DFT results

1. Al3As8B5 [Pm], pressure: 2 GPa: LDA volume 16.0 Å³ per atom
2. ordered Ta0.5Nb0.5C [C2]: GGA-PBEsol heat of formation -0.66 eV/atom
3. Fe3Mn2 [C2/m]: MEAM (force field) lowest optical phonon frequency at Γ (imaginary shown as negative) 112.5 cm-1
4. O4SiTi [P6_3mc]: GGA-PBEsol heat of formation -2.96 eV/atom
5. As2O7Os2 [Fd-3m]: r²SCAN heat of formation -0.86 eV/atom
6. IrPdNi2Si4 [Pm]: rSCAN theoretical Eg 0.00 eV
7. ordered Al0.5Ga0.5N [P3m1]: GGA-PBE volume 11.2 Å³ per atom
8. O6RuSr2Zr [I4/m], ε_biax = +1.5% in the (001) plane: r²SCAN a 5.752 Å, c 8.052 Å, mass per unit volume 5.779 g/cm3, mean nearest-neighbour (NN) spacing 2.135 Å, minimum first-shell distance around Ru 1.970 Å, longest Ru bond length in the first coordination shell 2.006 Å
9. SnGeS4, sheet: GGA-PBEsol VBM depth below vacuum 6.48 eV
10. cubic Laves phase Au2Pb, biaxially strained by +3.6% in the (110) plane, cell otherwise fixed: SevenNet-0 (machine-learned potential) (remark: without LO-TO splitting) highest Γ-point phonon frequency 120 cm-1
11. hcp Y [P63/mmc], +1.2% biaxial strain in the (0001) plane: GGA-PBE volume 33.5 Å³ per atom; vs lab value: unstrained Y (P63/mmc): volume 33.01 Å³/atom (diffraction)
12. Pb2RuTaO6 [P4/mmm], +1% uniaxial strain along [001]: GGA-PBEsol mean lateral strain ε_lat -0.201 %
13. B1 FNa, shear strain of +4.5% between the [001] and [110] directions: PBE+D3 theoretical min. direct gap 6.229 eV; vs lab value: unstrained FNa (NaCl structure, Fm-3m): band gap 12.0 eV (approximate value)
14. Ca2O6TaTi [P4/mmm]: LAK density of states within about 0.2 eV of the Fermi energy 0.225 states/eV per atom
15. GaS6Ti2Tl [Pmm2]: GGA-PBEsol a 4.784 Å, length of lattice vector b 9.418 Å, c 5.049 Å, mass per unit volume 4.104 g/cm3, mean nearest-neighbour (NN) spacing 2.330 Å, minimum first-shell distance around Ti 2.128 Å
16. GeO6Si2 [C222], +1% strain applied along the [100] axis: r²SCAN conduction-band effective mass 0.53 m₀
17. Ni3O6Te [R3]: GGA-PBEsol (remark: doubtful: the gap is so narrow that the bands may be inverted) conduction-band effective mass 0.46 m₀
18. ordered Ga0.875Al0.125Sb [Pmm2]: GGA-PBEsol heat of formation -0.11 eV/atom
19. ZrHfSi2 [Pmmn]: GGA-PBE density of states within about 0.2 eV of the Fermi energy 0.419 states/eV per atom
20. DyCo2SnGe [I4mm]: PET-OMat-S (machine-learned potential) (remark: without LO-TO splitting) highest Γ-point phonon frequency 291 cm-1
21. Nb2P3Ta [P2/m]: PET-OMat-S (machine-learned potential) volume 16.5 Å³ per atom
22. ordered ReS1.5Se0.5 [P3m1]: rev-vdW-DF2 magnetic moment per atom 0.03 Bohr magnetons per atom
23. Cr2FeSe4 [C2/m], ε_biax = -1.5% in the (010) plane: LDA longest Se bond length in the first coordination shell 2.492 Å, (010) out-of-plane strain 1.355 %
24. wurtzite InN [P6_3mc]: GGA-PBEsol a 3.531 Å, c 5.703 Å, mass per unit volume 6.947 g/cm3, mean nearest-neighbour (NN) spacing 2.152 Å, shortest interatomic distance involving In 2.152 Å; vs lab value: a = 3.548 Å (wurtzite, 298 K), density 6810 kg/m³ (wurtzite, 300 K)